According to DFT-r2SCAN, a substitutional tin impurity at the calcium site (SnCa) in K2NiF4-type C2S (I4/mmm) (1 out of 10) has a lattice constant a of 3.583 angstrom, a unit-cell parameter c of 11.77 angstrom, a ⟨dNN⟩ (dopant site, 9-fold coordination) of 2.554 angstrom and a change in cell volume per atom of 1.501 %.

At the HSEsol level, NaCaClBr2 (Cmcm) shows a calculated minimum direct band gap of 5.327 eV.

At the PBEsol+DMFT level, VNbO4 (Pbcn) shows a largest lasting magnetic moment of any d shell in the paramagnetic regime of 1.851 μB and a max. instantaneous d moment of 2.129 μB.

At the DFT-PBEsol level, TiTa2C2 (C2/c) shows a formation energy from the elements of -0.72 eV/atom.

According to PET-OMAD-S (machine-learned potential), BaTiBi3 (P63/mmc) has a compression modulus of 45 GPa.

At the DFT (LDA) level, a two-dimensional (2D) nanosheet of Sn4Ge4Se5Te3 (Pm) (2 ML) (remark: doubtful: the cells may differ in a second way, such as a distortion that only some of them made, so their differences needn't come from the stated change) shows a calculated bandgap of 0.41 eV.

According to OFR2, Ba2Pt6AlP (R-3m) (remark: doubtful: it includes the strain energy of another functional's geometry) has a formation energy from the elements of -0.84 eV/atom.

At the DFT-r2SCAN level, neutral copper at an interstitial site (Cu_i) in Cr3AgO8 (P-1) (supercell of 36 atoms) shows a total spin magnetic moment of the cell of 10 μB and a largest single-site spin moment (m_max) of 2.445 μB.

At the HSE12 level, a BaTiS4(110) slab (C2/c) (thickness t = 12.7 Å) shows a calculated minimum direct band gap of 2.691 eV.

At the DFT-HSE06 level, Fe substituting for Co in CoPS (Pca21) (1 in 8) shows a calculated max. energy gap near EF of 1.538 eV, a calculated E_LUMO − E_HOMO of 1.538 eV, a total spin magnetic moment of the cell of 1 μB and a largest single-site spin moment (m_max) of 1.293 μB. Experimentally, undoped CoPS (pyrite-type derivative, tetragonal) has a band gap of 0.4 eV (298 K).

At the vdW-DF-C09 level, a neutral sulfur-on-selenium antisite defect (SSe) (site 3 of 4) in a sheet of Sn3GeS4Se4 (supercell of 36 atoms) shows a valence band maximum below the vacuum level of 6.20 eV.

According to DFT-HSE06, a neutral In-on-Al antisite in In3AlSb4 (Pm) (32-atom cell) has a calculated max. energy gap near EF of 0.642 eV and a calculated E_LUMO − E_HOMO of 0.642 eV.

At the DFT-r2SCAN level, ZrSc7Pt4Zn2 (R-3m) (distant dopant pair) shows a density of states within about 0.4 eV of the Fermi energy of 0.652 states/eV per atom and a binding energy Eb of the defect pair (negative for attraction) of -0.020 eV.

At the DFT (LDA) level, Cs6Fe2O5 (Cm) shows a largest single-site spin moment (m_max) of 3.074 μB.

According to PBEsol+SOC, a substitutional rhenium impurity at the nickel site (ReNi) in nickel monoxide (NiO) (R-3m) (1 out of 14) (remark: doubtful: the moment doesn't fit the electron count, so bands are partly filled on this k-mesh) has a calculated max. energy gap near EF of 0.259 eV and a calculated E_LUMO − E_HOMO of 0.000 eV. Measurements on undoped NiO (R-3m) find a band gap of 4.0 eV (powder, O K-edge x-ray emission and absorption).

According to DFT-r2SCAN, a neutral copper-on-palladium antisite defect (CuPd) in Pd4NiCu3 (P4/mmm) (32-atom supercell, referenced to the pure elements) has a defect formation enthalpy ΔHf of 0.04 eV.